First-principles data

AuBO2 in C2/c
functional: rVV10
heat of formation: -1.37 eV/atom

3R-WS2, under +4.5% shear between [1-100] and [11-20]
functional: r²SCAN+D3(BJ)
strain energy per atom: 11.24 meV per atom
shear stress component: 4.445 GPa

BaHN in Pnma
functional: SCAN+rVV10
heat of formation: -0.80 eV/atom
experimental value: BaHN (Fm-3m): formation enthalpy -225 kJ/mol (298 K)

La2Mn2O3Te2 in I4/mmm, biaxially strained by -1.6% in the (100) plane
functional: HSE06
calculated bandgap energy: 2.19 eV

CdSiF6 in Fm-3m
functional: LDA
heat of formation: -2.99 eV/atom

Cd4HgS4Te in Imm2, +2% biaxial strain in the (001) plane, other dimensions held
functional: DD-r²SCANH+SOC
calculated smallest valence-to-conduction band gap at the same k-point: 1.145 eV

AuBiS2 in R-3m, biaxially strained by +1.5% in the (0001) plane
functional: GW (G0W0 from HSE06)
calculated bandgap energy: 1.25 eV

SiO2 in C2221, +1.5% uniaxial strain along [001]
functional: TASK
calculated smallest valence-to-conduction band gap at the same k-point: 8.741 eV
experimental value: unstrained SiO2 (P42/mnm): optical gap 8.75 eV (single crystal, 290 K, optical absorption threshold)

MoRu3Si2 in P4/mmm
functional: SG4
lowest optical phonon frequency at Γ (imaginary shown as negative): 91.84 cm-1

TaNbAs2O10 in Amm2
functional: r²SCAN+D3(BJ)
ε(0): 13.6

Zn2Sn2Sb3P in C2
functional: LDA
maximum zone-centre vibrational frequency of the computational cell: 331.1 cm-1
mixing enthalpy with respect to I-42d ZnSnP2 and I-42d ZnSnSb2: 19.35 meV per atom

KNaCu2Se2 in P-3m1
functional: B3PW91
calculated bandgap energy: 1.58 eV

Ru2TiAl3 in Amm2
functional: PET-OMat-S (machine-learned potential)
transverse wave speed c_T in a polycrystalline solid: 3.452 km s⁻¹
elastic Debye temperature θ_D: 469.9 K

BeO in F-43m, pressure: 2 GPa
functional: r2SCAN
length of lattice vector a: 3.790 angstrom
volumetric mass density: 3.051 g cm⁻³
mean distance to the closest neighbouring atom: 1.641 angstrom
shortest Be nearest-neighbour distance: 1.641 angstrom
maximum first-shell Be–neighbour separation r_max: 1.641 angstrom
volumetric change: -0.886 %
experimental value: BeO (wurtzite, P63mc) at ambient pressure: density 3.03 g/cm³

TaIrCoAl in R3m
functional: r²SCAN+rVV10
CBM effective mass: 0.30 m_e

CsRbTeF6 in P3
functional: r2SCAN
calculated bandgap energy: 5.26 eV

CaMg2PdPt in Cmcm
functional: PBEsol
electronic density of states near the Fermi level (within about 0.4 eV): 0.354 states/eV per atom
Voigt–Reuss–Hill shear modulus: 24.42 GPa
VRH Young's modulus: 65.85 GPa
maximum zone-centre vibrational frequency of the computational cell: 336.7 cm-1
mixing enthalpy with respect to I4/mmm CaMg2Pt2 and I4/mmm CaMg2Pd2: -2.211 meV per atom
Poisson's ratio ν_H in the Hill approximation: 0.348

Cd3Zn2Se4Te in Cm, at 2 GPa
functional: r2SCAN
mean atomic volume: 26.5 Å³ per atom

MgCuInTeS2 in Cm
functional: MACE-MPA-0 (machine-learned potential)
mean atomic volume: 25.4 Å³ per atom

GaAl6P3As4 in C2/m
functional: PET-OMat-S (machine-learned potential)
heat of formation: -0.22 eV/atom

AuFe2Zn in P4/mmm
functional: PET-OMat-S (machine-learned potential)
mean atomic volume: 13.9 Å³ per atom

LuCuO2 in R-3m
functional: PBEsol
CBM effective mass: 0.65 m_e

In2PSb in I-42d
functional: PET-OMat-S (machine-learned potential)
mean atomic volume: 31.1 Å³ per atom

TaMo3CN in Imm2
functional: OFR2
remark: doubtful: it includes the strain energy of another functional's geometry
heat of formation: -0.40 eV/atom